First-principles data

Task: estimate the MACE-MPA-0 (machine-learned potential) result for ordered PbS0.375Se0.625 (space group Pm, #6).
Answer: energy of formation -0.6 eV/atom

Task: estimate the r2SCAN result for NbTiSr2O6 (space group P4/mmm, #123).
Answer: energy of formation -3.3 eV/atom

Q: What does PBEsol give for Al2Ga2Sr (space group Imm2, #44)?
A: The energy of formation is -0.3 eV/atom.

Q: What does MACE-MPA-0 (machine-learned potential) give for Hf2Ti3C2N3 (space group Imm2, #44)?
A: The energy of formation is -1.5 eV/atom.

Q: What does PBEsol give for Cd2Mg2TeSe3 (space group R3m, #160)?
A: The energy of formation is -0.8 eV/atom.

Q: What does MACE-MPA-0 (machine-learned potential) give for PtPdSi2 (space group Cc)?
A: The energy of formation is -0.6 eV/atom.

Q: What does PET-OMat-S (machine-learned potential) give for Ni3Cu3FeMn (space group P-4m2, #115)?
A: The energy of formation is 0.0 eV/atom.

Task: estimate the SevenNet-0 (machine-learned potential) result for ordered V5Sn1.5Si1.5 (space group P-62m, #189).
Answer: energy of formation -0.2 eV/atom

Task: estimate the MACE-MPA-0 (machine-learned potential) result for a 2D form of Sn2GeTe4Se2.
Answer: energy of formation -0.1 eV/atom

As measured, FeAsO4 (P21/c) has a formation enthalpy of -899 kJ/mol (298.15 K, calorimetry).
Q: What does PBE give for FeAsO4 (ferric arsenate) (space group Cmcm, #63)?
A: The energy of formation is -1.1 eV/atom.

Task: estimate the PBE result for Ni4PdPt (space group R-3m, #166).
Answer: energy of formation 0.3 eV/atom

Task: estimate the PBEsol result for NbZrCN (space group R3m, #160).
Answer: energy of formation -1.2 eV/atom

Q: What does PBE give for Co2CuP2I2 (space group F-43m, #216)?
A: The energy of formation is 0.0 eV/atom.

Q: What does PBE give for BiCaBa (space group I4/mmm, #139)?
A: The energy of formation is -0.7 eV/atom.

Task: estimate the PBEsol result for Pb2ZrTiO6 (space group Pmm2).
Answer: energy of formation -2.5 eV/atom

In experiments on Y2O3 (Ia-3), the formation enthalpy is -1900 kJ/mol (298 K).
Task: estimate the PBEsol result for A-type Y2O3 (space group P-3m1).
Answer: energy of formation -3.7 eV/atom